Computed values

PBE+rVV10L run on γ-titanium monohydride in #131 finished: theoretical electronic band gap = 0.00 eV
RPBE run on orthorhombic Ni₂FeMn in #47, -3.6% uniaxial strain parallel to [001] finished: theoretical electronic band gap = 0.00 eV
r2SCAN+rVV10 run on WMoS4 in Pm finished: theoretical electronic band gap = 0.92 eV; vs expt.: WMoS4 (alloy, P63/mmc): band gap = 1.4 eV (photoluminescence at ambient conditions)
rev-vdW-DF2 run on SiSn in F-43m finished: theoretical electronic band gap = 0.45 eV
GGA-PBE run on InGaAl2Sb4 in P-4m2 finished: theoretical electronic band gap = 0.29 eV
PBE0@PBE run on trigonal In₅BN₆ in #157 finished: theoretical electronic band gap = 1.84 eV
GGA-PBE run on ZrSiC2 in P3m1 finished: theoretical electronic band gap = 0.78 eV
HSEsol run on tetragonal lead zirconate titanate 50/50 in #107, (100) in-plane biaxial strain of -2% finished: theoretical electronic band gap = 3.54 eV
GGA-PBEsol run on Hf3ZrO8 in P-42m, +2% uniaxial strain along [001], other dimensions held finished: theoretical electronic band gap = 4.41 eV
DFT-LDA run on rhombohedral AlInO₃ in #155, (101̄0) in-plane biaxial strain of -3.6% finished: theoretical electronic band gap = 2.58 eV
HSE06@PBE run on monoclinic lead metagermanate in #8, +2% uniaxial strain parallel to [100] finished: theoretical electronic band gap = 0.74 eV; vs expt.: PbGeO3 (phase not stated): optical gap = 3.94 eV (powder, nanostructure, flower-like microstructures of nanorods 100-300 nm wide, optical absorption edge)
HSE run on cubic GeHfO₃ in #221 finished: theoretical electronic band gap = 2.63 eV
LAK run on SrCeCuO4 in I4mm finished: theoretical electronic band gap = 0.00 eV
PBE0@PBE run on CsCl-type CsI in Pm-3m finished: theoretical electronic band gap = 5.36 eV; vs expt.: band gap = 6.2 eV
optB88-vdW run on trigonal In₄SeS₃ in #156 finished: theoretical electronic band gap = 0.55 eV
HSEsol run on platinum(IV) selenide, free-standing 2D crystal finished: theoretical electronic band gap = 1.91 eV
optB86b-vdW run on BiInS2Te in Imm2 finished: theoretical electronic band gap = 1.19 eV
r²SCAN run on c-hafnium(IV) oxide (remark: doubtful) finished: theoretical electronic band gap = 4.36 eV; vs expt.: HfO2 (phase not stated): band gap = 5.8 eV (approximate)
GGA-PBEsol run on ZB indium monophosphide finished: theoretical electronic band gap = 0.39 eV; vs expt.: band gap = 1.35 eV (300 K)
GGA-PBE run on monoclinic barium bismuth oxide in #12, (010) in-plane biaxial strain of -1.2% finished: theoretical electronic band gap = 0.20 eV
GGA-PBE run on monoclinic SiWO₅ in #6 finished: theoretical electronic band gap = 2.54 eV
HSE run on rhombohedral YScO₃ in #148, at the lattice parameters of ScInO₃ finished: theoretical electronic band gap = 6.30 eV; vs expt.: YScO3 (amorphous): band gap = 6.0 eV (film)
PBE0@PBE run on trigonal YAlO₃ in #156 finished: theoretical electronic band gap = 5.23 eV
HSE06@PBE run on AsF5 in P63/mmc finished: theoretical electronic band gap = 7.43 eV